* hexagonal Ca6PdBi2(10-10) slab (space group P-62m, no. 189), d_slab = 7.2 Å: DFT (r2SCAN) surface energy per unit area 0.57 J/m2
* triclinic K2SnSeTe (space group P-1, no. 2), neutral K monovacancy (6-fold site), 30 atoms/cell: hybrid DFT (HSE06) calculated max. energy gap near E_F 1.242 eV, calculated E_LUMO − E_HOMO 0.000 eV
* Hg3ZnTe4 (space group R3m), (11-20) surface, 11.3 Å film: hybrid DFT (HSE06) calculated lowest direct band-gap energy E_dir 1.268 eV
* tetragonal Sr2Cu(101) slab (space group I4/mcm, no. 140), d_slab = 10.3 Å: HISS (remark: doubtful: the cells may differ in a second way, such as a distortion that only some of them made, so their differences needn't come from the stated change) E_vac − E_F 2.55 eV
* monoclinic Sr2Ag2ZrS5(010) slab (space group C2/m, no. 12), d_slab = 7.7 Å: optB88-vdW ionization potential (IP) 5.72 eV
* tetragonal CaAl2Se4(100) slab (space group I422, no. 97), d_slab = 3.7 Å: DFT (PBEsol) E_vac − E_CBM 3.11 eV
* MnAl6Si2 (space group P-62m): DFT (PBEsol) incompressibility 104 GPa
* Ge4SSe3 (space group Pm), P substituting for S (site 1 of 2), 1 in 4: MACE-MPA-0 (machine-learned potential) (remark: doubtful: it includes the strain energy of another functional's geometry) substitution energy 1.00 eV
* triclinic FeVP2O8F2 (space group P-1, no. 2): hybrid DFT (HSE06) calculated max. energy gap near E_F 2.438 eV, calculated E_LUMO − E_HOMO 2.438 eV, maximum local spin moment 4.317 μB
* tetragonal Pr2Fe2O3Se2 (space group I4/mmm, no. 139): DFT (PBEsol) (remark: doubtful) unit-cell edge length c 17.91 angstrom; vs experiment: c = 18.448 Å (powder, 295 K, X-ray Rietveld refinement)
* orthorhombic Ga4AlSb5 (space group F222, no. 22), Ge substitutional on Sb (site 3 of 3), site fraction 1/15: r²SCAN+SOC density of electronic states g(E) within roughly 0.4 eV on either side of the Fermi level 0.371 states/eV per atom
* monoclinic Si6GeSn5 (space group Cm, no. 8), neutral Ge on the Si site (site 3 of 6), 36-atom cell, chemical potentials of the pure elements: MACE-MPA-0 (machine-learned potential) defect formation enthalpy ΔH_f -0.23 eV
* orthorhombic BaCaCdPAs(010) slab (space group Cmc2_1, no. 36), d_slab = 8.6 Å: BEEF-vdW E_vac − E_CBM 2.31 eV
* rhombohedral MgMoF6 (space group R-3, no. 148), Ta substitutional on Mo, site fraction 1/4: DFT (r2SCAN) (remark: doubtful: the average over energy may be far from the value at the Fermi level itself, and can even change the other way) density of electronic states g(E) within roughly 0.4 eV on either side of the Fermi level 0.335 states/eV per atom, spin polarization ratio near the Fermi energy 92.25 %
* Rb3LuF6 (space group C2/m), (010) surface, 13.1 Å film: hybrid DFT (HSE06) E_vac − E_CBM 1.40 eV
* orthorhombic BaCu2Se2(001) slab (space group Pnma, no. 62), d_slab = 21.3 Å: DFT (PBEsol) surface energy per unit area 0.69 J/m2
* orthorhombic Ti5Cu (space group Cmmm, no. 65): DFT (r2SCAN) lattice parameter a 4.031 angstrom, b-axis lattice constant 11.97 angstrom, unit-cell edge length c 4.023 angstrom
* RhZn2Ga (space group P63/mmc), (0001) surface, 11.9 Å film: GAM (remark: doubtful: it includes the strain energy of another functional's geometry) surface energy per unit area 0.97 J/m2
* tetragonal TaPd2 (space group I4/mmm, no. 139): PET-MAD-S 1.6 (machine-learned potential) frequency of the lowest Γ-point optical mode (negative values denote imaginary frequencies) 128.0 cm^-1
* Ca2Ir2In, (100) film, thickness ≈ 10 Å, indices referred to the ordered cell, Y substituted for the outermost Ca: DFT (LDA) E_vac − E_F 3.08 eV
* rhombohedral Nb6Mn7(10-11) slab (space group R-3m, no. 166), d_slab = 4.1 Å: DFT (r2SCAN) E_vac − E_F 3.71 eV
* monoclinic Cu2HgIn2S5(010) slab (space group Cm, no. 8), d_slab = 7.9 Å: DFT (r2SCAN) average nearest-neighbour interatomic distance 2.332 angstrom, slab thickness between the outermost nuclei 6.615 angstrom, shortest interatomic distance 2.227 angstrom
* trigonal PdAuCuSn2(11-20) slab (space group P3m1, no. 156), d_slab = 6.6 Å: hybrid DFT (HSE06) E_vac − E_F 4.49 eV
* Ti2InN (space group P63/mmc), Fe substituting for Ti, 1 in 16: DFT (r2SCAN) lattice parameter a 3.083 angstrom, unit-cell edge length c 13.90 angstrom, average bond length at the dopant site (3 nearest neighbors) 2.140 angstrom, lattice volume change on a per-atom basis -0.010 %